{"compound": "B1 rubidium fluoride", "system": "at the r2SCAN geometry", "method": "G0W0@r2SCAN", "calculated E_g [eV]": 9.71, "experiment": "band gap 10.4 eV"}
{"compound": "trigonal bismuth tellurium iodide", "space_group": "P3m1", "method": "hybrid DFT (HSE06)", "calculated E_g [eV]": 1.82, "experiment": "band gap 0.38 eV (trigonal layered ambient-pressure phase)"}
{"compound": "MgGa2S4", "space_group": "C2/c", "method": "r2SCAN+rVV10", "calculated E_g [eV]": 2.65}
{"compound": "hexagonal LiBa4Ta3O12", "space_group": "P6_3mc", "method": "RPBE", "calculated E_g [eV]": 3.26}
{"compound": "tetragonal CsAuI3 perovskite", "space_group": "I4/mmm", "system": "structure relaxed with r2SCAN+rVV10", "method": "B3LYP", "calculated E_g [eV]": 1.10, "experiment": "band gap 1.31 eV"}
{"compound": "orthorhombic SrMgSnSe4", "space_group": "Fdd2", "method": "DFT (PBE)", "calculated E_g [eV]": 1.80, "experiment": "SrMgSnSe4 (orthorhombic): band gap 1.8 eV"}
{"compound": "PrLuSe3", "space_group": "Cmcm", "method": "r2SCAN0", "remark": "4f levels left out", "calculated E_g [eV]": 2.02, "experiment": "band gap 1.56 eV (powder, diffuse reflectance)"}
{"compound": "LiMgVO4", "space_group": "Cmcm", "method": "r2SCANh", "calculated E_g [eV]": 4.79, "experiment": "band gap 3.43 eV (powder, UV-Vis diffuse reflectance)"}
{"compound": "rock-salt vanadium(II) oxide", "space_group": "Fm-3m", "system": "geometry optimized at the r²SCAN+U level", "method": "r2SCANh", "calculated E_g [eV]": 2.88}
{"compound": "orthorhombic RbCu2VS4", "space_group": "Ama2", "method": "RPBE", "calculated E_g [eV]": 1.10, "experiment": "band gap 1.45 eV (optical measurement)"}
{"compound": "orthorhombic CsTbCdSe3", "space_group": "Cmcm", "method": "r2SCANh", "remark": "4f levels left out", "calculated E_g [eV]": 3.22, "experiment": "band gap 2.6 eV (single crystal, (001) face)"}
{"compound": "BiMnO3", "space_group": "C2/c", "method": "HSE06+D3", "calculated E_g [eV]": 1.95, "experiment": "band gap 0.9 eV (monoclinic distorted perovskite, powder, soft X-ray emission and absorption)"}